Simulation summary

TiCu2Ga in No. 216 by TM => electronic DOS in a window of about ±0.2 eV centered on the Fermi energy 0.502 states/eV per atom, Fermi-surface average of v_F 3.873 10⁵ m/s, energy difference ΔE with respect to the Fm-3m phase 58.33 meV/atom
Fr2RbH3 in I4/mmm by DFT (PBEsol) => bulk modulus K 10 GPa
Ca2VO3 in No. 71 by hybrid DFT (HSE06) => calculated band gap 3.58 eV
NbIrAl2 in No. 123 by DFT (LDA) => elastic tensor component C13 153.2 GPa, elastic tensor component C33 240.0 GPa, elastic tensor component C44 137.0 GPa, Poisson's ratio (Voigt–Reuss–Hill average) 0.286, speed of sound (longitudinal, polycrystalline) 5.816 km/s, transverse elastic wave velocity in the polycrystal 3.183 km/s
NbRhCo2 in P4/mmm by DFT (LDA) => basal-plane resistivity scaling figure of merit (ρ_0λ) 9.010 10⁻¹⁶ Ω m², ρ_0 × λ (∥ c) 8.386 10⁻¹⁶ Ω m²
ditungsten nitride (W2N) in No. 194, (0001) biaxial strain, ε = +1.6% by DFT (PBEsol) => electronic DOS in a window of about ±0.2 eV centered on the Fermi energy 0.689 states/eV per atom, strain energy per atom 13.86 meV/atom, half-trace of the in-plane stress tensor (compression negative) 11.22 GPa
TiRh5 in No. 65 by hybrid DFT (HSE06) => calculated band gap 0.00 eV
Pb2CdS3 in P-3m1 by DFT (PBEsol) (remark: doubtful) => average electron effective mass 0.26 m_e
In3PAs2 in No. 119 by PBE0 => calculated band gap 1.23 eV; vs experiment: In3PAs2 (alloy, F-43m): band gap = 0.7 eV (0 K, transmission edge and photoluminescence)
MgRhCuSn in F-43m by DFT (PBEsol) => formation energy from the elements -0.33 eV atom⁻¹
Cd6Te5Se in No. 157 by DFT (r2SCAN) => hole conductivity effective mass (directional harmonic mean) 0.251 m_e, ω_max(Γ) of the simulation cell 171.5 cm^-1
In3AuBi4 in No. 121, in the In3AuSb4 lattice by DFT (PBEsol) => electronic DOS in a window of about ±0.2 eV centered on the Fermi energy 0.458 states/eV per atom
Cs3BS3 in No. 176 by r²SCAN+D3(BJ) => atomic volume 50.6 Å³/atom; vs experiment: Cs3BS3 (P21/c): volume = 33.02 Å³/atom (diffraction)
SeO2 in P42/mbc, -3% biaxial strain in the (001) plane by MACE-MPA-0+D3(BJ) (machine-learned potential) => strain energy per atom 6.538 meV/atom, half-trace of the in-plane stress tensor (compression negative) -2.615 GPa
Ru2CuAl3 in No. 65 by rev-vdW-DF2 (remark: doubtful: the pseudopotential, basis or grid may have caused an error) => minimum optical phonon frequency ω_min at the Γ point (imaginary modes negative) 101.0 cm^-1
Cd2Y6Ga3Si in I4mm by DFT (PBEsol) => minimum optical phonon frequency ω_min at the Γ point (imaginary modes negative) 57.60 cm^-1
Mo2Si3C5 in No. 160, (0001) biaxial strain, ε = +1% by HISS => atomic volume 11.2 Å³/atom
Br3F in No. 36 by PBEsol+D3 => average electron effective mass 0.47 m_e
Hf2TiTe6 in No. 164 by HSE06+D3(BJ) => formation energy from the elements -0.93 eV atom⁻¹
FrLiHgS2 in No. 119, +0.75% shear, axes [110] and [001] by DFT (PBEsol) => minimum optical phonon frequency ω_min at the Γ point (imaginary modes negative) 40.32 cm^-1
CdRhF6 in No. 148 by HISS => atomic volume 14.9 Å³/atom
FrNa2AsO4 in No. 121 by r²SCAN+D3(BJ) => atomic volume 17.0 Å³/atom
BaPtTe in P-6m2 by PET-OMat-S (machine-learned potential) => elastic tensor component C44 21.75 GPa, Poisson's ratio (Voigt–Reuss–Hill average) 0.297, speed of sound (longitudinal, polycrystalline) 3.222 km/s, transverse elastic wave velocity in the polycrystal 1.731 km/s, Debye temperature (elastic) 185.3 K
wurtzite zinc selenide in No. 186, uniaxially strained by +0.5% along [11-20] by DFT (PBEsol) (remark: doubtful) => ε(0) 10.0; vs experiment: unstrained ZnSe (zincblende, F-43m): static permittivity = 9.2
NbW in Fd-3m, -2% uniaxial strain along [001] by DFT (PBEsol) => electronic DOS in a window of about ±0.2 eV centered on the Fermi energy 0.608 states/eV per atom, Fermi-surface average of v_F 7.715 10⁵ m/s, strain energy per atom 6.778 meV/atom, σ_uniaxial (tensile > 0) -6.656 GPa
Mo3C2P in No. 155 by PET-OMAD-S (machine-learned potential) => Voigt–Reuss–Hill shear modulus 165.9 GPa, VRH-averaged elastic modulus E 418.4 GPa, ω_max(Γ) of the simulation cell 527.1 cm^-1, ΔH_mix relative to MoP (P-6m2) and MoC (P-6m2) 209.9 meV/atom, Poisson's ratio (Voigt–Reuss–Hill average) 0.261, speed of sound (longitudinal, polycrystalline) 7.912 km/s
SnGe5 in No. 44 by GFN1-xTB (tight binding) (remark: without LO-TO splitting) => highest-frequency Γ mode without LO–TO splitting 243 cm^-1
MgCdZnSe3 in No. 156 by DFT (r2SCAN) => average electron effective mass 0.14 m_e
MgCdHg2Te4 in No. 121 by PET-OMAD-S (machine-learned potential) => elastic tensor component C44 14.63 GPa, Poisson's ratio (Voigt–Reuss–Hill average) 0.383, speed of sound (longitudinal, polycrystalline) 2.802 km/s, transverse elastic wave velocity in the polycrystal 1.220 km/s, Debye temperature (elastic) 126.4 K
HgB2C8N8 in P-3m1, -1.5% biaxial strain in the (0001) plane by r²SCAN+D3(BJ) => strain energy per atom 0.938 meV/atom, half-trace of the in-plane stress tensor (compression negative) -0.604 GPa
Tl4H4TeSe3 in No. 1 by N12 => hole conductivity effective mass (directional harmonic mean) 2.025 m_e
LaNi2Ga in No. 166, in the LaNi2Si lattice by hybrid DFT (HSE06) => Fermi-surface average of v_F 4.825 10⁵ m/s